Computed values

[HSE06] Mg3N2 (space group R-3c): calculated E_gap = 2.31 eV [experimental value: Mg3N2 (Ia-3): band gap = 2.8 eV]